{"compound": "Co2Ni3Si10", "space_group": "I4/mmm, No. 139", "system": "pressure: 6 GPa", "method": "WC", "calculated band-gap energy [eV]": 0.00}
{"compound": "ZrTiO4", "space_group": "Pmn21", "system": "-1% biaxial strain in the (001) plane", "method": "PET-MAD-S 1.6 (machine-learned potential)", "energy relative to the unstrained structure [meV atom⁻¹]": 1.098, "average of the two in-plane principal stresses (tension taken as positive) [GPa]": -0.930}
{"compound": "α-cuprous aluminum tetrachloride", "system": "-0.5% strain applied along the [001] axis", "method": "DFT (PBEsol)", "lowest zone-centre optic mode frequency (negative when imaginary) [cm-1]": 53.71, "average high-frequency dielectric constant": 3.168, "n∞ (orientational average)": 1.780, "optical anisotropy Δn (ne − no)": 0.043}
{"compound": "Mg2ZnO3", "space_group": "P3m1", "system": "P3m1 order with 17% unlike pairs", "method": "MACE-MPA-0 (machine-learned potential)", "V/N [Å3/atom]": 12.2}
{"compound": "MnSbO2F2", "space_group": "C2/c, No. 15", "method": "PBE+U", "total magnetic moment per atom [μB/atom]": 0.67}
{"compound": "hexagonal-diamond germanium", "space_group": "P6_3/mmc, No. 194", "system": "+1.6% strain applied along the [11-20] axis", "observed": "unstrained Ge (Fd-3m): volume = 22.63 Å³/atom (298 K, diffraction)", "method": "AM05", "V/N [Å3/atom]": 23.4}
{"compound": "Ba2SeS", "space_group": "P4/mmm, No. 123", "method": "GW (G₀W₀@LDA)", "calculated band-gap energy [eV]": 3.07}
{"compound": "HfZrVO6", "space_group": "P3m1, No. 156", "method": "DFT (PBEsol)", "total magnetic moment per atom [μB/atom]": 0.11}
{"compound": "CoNi2TiAl4", "space_group": "Pmmm", "method": "DFT (PBE)", "E_f [eV atom⁻¹]": -0.48}
{"compound": "In6Ga2Te7S", "space_group": "Amm2, No. 38", "method": "HSE06 hybrid DFT", "calculated band-gap energy [eV]": 0.37}
{"compound": "NbWN2Cl2", "space_group": "Cm", "method": "PBE+D3(BJ)", "density ρ [g/cm³]": 6.896, "mean NN distance [Å]": 2.184, "a [Å]": 11.16, "lattice parameter b [Å]": 3.077, "cell length c [Å]": 5.334, "conventional unit cell angle β [deg]": 98.90}
{"compound": "silica", "space_group": "I4_1/amd, No. 141", "method": "DFT-LDA", "remark": "doubtful: it includes the strain energy of another functional's geometry", "ΔE relative to P6222 [meV atom⁻¹]": -15.02}
{"compound": "fcc copper", "method": "DFT (PBE)", "average DOS within approximately ±0.2 eV of the Fermi level [states/eV per atom]": 0.298, "average Fermi velocity [10⁵ m/s]": 10.89}
{"compound": "CdSn5O6", "space_group": "P4mm, No. 99", "system": "cell parameters taken from MgSn5O6", "method": "rev-vdW-DF2", "mean NN distance [Å]": 2.227, "Cd-site bond length averaged over the 4 nearest neighbours [Å]": 2.198}
{"compound": "vacancy-ordered double perovskite Cs2SnCl6", "space_group": "Fm-3m", "system": "+2.4% uniaxial strain along [001]", "observed": "unstrained Cs2SnCl6 (cubic vacancy-ordered double perovskite, Fm-3m): optical gap = 3.97 eV (powder, UV-visible reflectance/absorption)", "method": "GW (G₀W₀@PBE)", "calculated direct band gap [eV]": 5.118}
{"compound": "FeRhGe", "space_group": "P-62m, No. 189", "system": "shear strain of +6.75% between the [11-20] and [1-100] directions", "method": "LAK", "total magnetic moment per atom [μB/atom]": 1.02}
{"compound": "HfVO4", "space_group": "Pc, No. 7", "system": "biaxially strained by +1.5% in the (010) plane", "method": "SevenNet-0 (machine-learned potential)", "V/N [Å3/atom]": 11.1}
{"compound": "HfZrTiGeO8", "space_group": "I-4, No. 82", "system": "biaxially strained by +1% in the (001) plane", "method": "DFT (PBE)", "calculated direct band gap [eV]": 3.327}
{"compound": "KFe2As2", "space_group": "I4/mmm", "system": "+1% uniaxial strain along [100], other dimensions held", "method": "r2SCAN meta-GGA", "average DOS within approximately ±0.2 eV of the Fermi level [states/eV per atom]": 0.627, "near-EF spin polarization [%]": -32.98, "maximum atom-resolved spin moment [Bohr magnetons]": 1.354}
{"compound": "Sr2HfSnO6", "space_group": "P4/mmm, No. 123", "system": "pressure: 6 GPa", "method": "DFT (PBE)", "remark": "doubtful", "harmonic mean of the directional hole effective masses [mₑ]": 1.243}
{"compound": "WMoTe4", "space_group": "P-3m1", "system": "+1.6% biaxial strain in the (0001) plane, other dimensions held", "method": "HSE06@PBE", "calculated band-gap energy [eV]": 1.09}
{"compound": "Y2SnSiO7", "space_group": "Cm, No. 8", "system": "cell parameters taken from Y2GeSiO7", "method": "r2SCAN+rVV10", "calculated band-gap energy [eV]": 4.19}
{"compound": "InAl3N4", "space_group": "C2/m", "method": "DFT (PBEsol)", "density ρ [g/cm³]": 4.728, "mean NN distance [Å]": 1.925, "a [Å]": 10.64, "lattice parameter b [Å]": 3.394, "cell length c [Å]": 10.58, "conventional unit cell angle β [deg]": 112.3}
{"compound": "gallium selenide", "system": "free-standing 2D crystal", "method": "DFT (PBEsol)", "calculated direct band gap [eV]": 2.218}